First-principles data

PET-MAD-S 1.6 (machine-learned potential) run on ordered Sn0.5Ge0.5O2 in Cmmm, -1.5% [001] uniaxial strain (remark: without LO-TO splitting) finished: highest-frequency Γ mode without LO–TO splitting = 804 1/cm
PET-OMAD-S+D3(BJ) (machine-learned potential) run on AlGa3B4N4P4 in P-6m2 (remark: without LO-TO splitting) finished: highest-frequency Γ mode without LO–TO splitting = 979 1/cm
PBEsol run on In1 Li2 O4 Sc1 in I-4m2 (remark: without LO-TO splitting) finished: highest-frequency Γ mode without LO–TO splitting = 575 1/cm
r2SCAN run on Al1 Eu1 Ge1 in P-6m2 (remark: without LO-TO splitting) finished: highest-frequency Γ mode without LO–TO splitting = 368 1/cm
MACE-MPA-0 (machine-learned potential) run on ordered In0.5Al1.5S3 in Cm (remark: without LO-TO splitting) finished: highest-frequency Γ mode without LO–TO splitting = 450 1/cm
CHGNet 0.3.0 (machine-learned potential) run on Pb1 Te1 in P63/mmc, (0001)-plane biaxial strain: -4.5%, cell clamped out of plane (remark: without LO-TO splitting) finished: highest-frequency Γ mode without LO–TO splitting = 104 1/cm; vs experiment: unstrained Pb1 Te1 (rock salt, Fm-3m): highest zone-centre phonon 18 cm⁻¹ (5 K, optical spectroscopy)
GFN1-xTB (tight binding) run on Mo1 Se2, sheet, +1% in-plane biaxial strain (remark: without LO-TO splitting) finished: highest-frequency Γ mode without LO–TO splitting = 298 1/cm
PET-OMat-S (machine-learned potential) run on A15 V3Si in Pm-3n, at 4 GPa (remark: without LO-TO splitting) finished: highest-frequency Γ mode without LO–TO splitting = 353 1/cm
PET-MAD-S 1.6 (machine-learned potential) run on P1 V4 in Pm-3m (remark: without LO-TO splitting) finished: highest-frequency Γ mode without LO–TO splitting = 652 1/cm
PET-OMat-S (machine-learned potential) run on Al1 Ga1 N3 Y1 in Cm (remark: without LO-TO splitting) finished: highest-frequency Γ mode without LO–TO splitting = 699 1/cm
LDA run on B2 N1 P1 in R3m, -2% biaxial strain parallel to (0001) (remark: without LO-TO splitting) finished: highest-frequency Γ mode without LO–TO splitting = 1006 1/cm
MACE-MPA-0 (machine-learned potential) run on TiWO5 in Amm2 (remark: without LO-TO splitting) finished: highest-frequency Γ mode without LO–TO splitting = 799 1/cm
rigid-ion Morse (force field) run on Ruddlesden-Popper Sr2ZrO4 in I4/mmm (remark: without LO-TO splitting) finished: highest-frequency Γ mode without LO–TO splitting = 916 1/cm
MACE-MPA-0 (machine-learned potential) run on Al8 As4 N1 P3 in R3m (remark: without LO-TO splitting) finished: highest-frequency Γ mode without LO–TO splitting = 450 1/cm
MACE-MPA-0 (machine-learned potential) run on C1 N2 Nb2 V1 in P-6m2 (remark: without LO-TO splitting) finished: highest-frequency Γ mode without LO–TO splitting = 549 1/cm
PBEsol run on Ge-I (remark: without LO-TO splitting) finished: highest-frequency Γ mode without LO–TO splitting = 286 1/cm; vs experiment: highest zone-centre phonon 300.7 cm⁻¹ (diamond, single crystal, 298 K, Raman scattering)
PET-MAD-S 1.6 (machine-learned potential) run on TiTa in Cmmm, on the lattice of TiMo (remark: without LO-TO splitting) finished: highest-frequency Γ mode without LO–TO splitting = 230 1/cm
PBE run on marcasite-type RuSb2, +2.4% biaxial strain parallel to (001) (remark: without LO-TO splitting) finished: highest-frequency Γ mode without LO–TO splitting = 211 1/cm
optB88-vdW run on AuCu3-type YSn3 in Pm-3m, -3.6% uniaxial strain along [111] (remark: without LO-TO splitting) finished: highest-frequency Γ mode without LO–TO splitting = 145 1/cm
PBEsol run on SrSi6N8 in Imm2 (remark: without LO-TO splitting) finished: highest-frequency Γ mode without LO–TO splitting = 1089 1/cm
MACE-MPA-0 (machine-learned potential) run on L12 TaRh3 in Pm-3m (remark: without LO-TO splitting) finished: highest-frequency Γ mode without LO–TO splitting = 203 1/cm
PBE run on K1 Li1 Te1 in P4/nmm, (001)-plane biaxial strain: +2%, cell clamped out of plane (remark: without LO-TO splitting) finished: highest-frequency Γ mode without LO–TO splitting = 312 1/cm
CHGNet 0.3.0 (machine-learned potential) run on La2MnAlO6 in P4/mmm (remark: without LO-TO splitting) finished: highest-frequency Γ mode without LO–TO splitting = 636 1/cm
r²SCAN+rVV10 run on B2Te3 in R-3c (remark: without LO-TO splitting) finished: highest-frequency Γ mode without LO–TO splitting = 675 1/cm
PBE run on SC16 CuBr, pressurized to 2 GPa (remark: without LO-TO splitting) finished: highest-frequency Γ mode without LO–TO splitting = 194 1/cm; vs experiment: CuBr (F-43m) at ambient pressure: highest zone-centre phonon 138 cm⁻¹ (single crystal, 80 K, Raman)
MACE-MPA-0 (machine-learned potential) run on Au1 Na1 O2 in C2/m (remark: without LO-TO splitting) finished: highest-frequency Γ mode without LO–TO splitting = 538 1/cm
PBE run on S2 W1, sheet, -1.5% in-plane biaxial strain (remark: without LO-TO splitting) finished: highest-frequency Γ mode without LO–TO splitting = 438 1/cm
PET-MAD-S 1.6+D3(BJ) (machine-learned potential) run on ordered InSe0.5S0.5, sheet (remark: without LO-TO splitting) finished: highest-frequency Γ mode without LO–TO splitting = 286 1/cm
PBE run on I1 Tl1, sheet (remark: without LO-TO splitting) finished: highest-frequency Γ mode without LO–TO splitting = 82 1/cm
PBE run on S1 Te2 Zr3 in R32, +1.6% biaxial strain parallel to (0001) (remark: without LO-TO splitting) finished: highest-frequency Γ mode without LO–TO splitting = 242 1/cm
MACE-MPA-0 (machine-learned potential) run on ordered HgS0.5Se0.5 in R3m (remark: without LO-TO splitting) finished: highest-frequency Γ mode without LO–TO splitting = 222 1/cm
PET-OMat-S (machine-learned potential) run on CoAl in P-6m2 (remark: without LO-TO splitting) finished: highest-frequency Γ mode without LO–TO splitting = 384 1/cm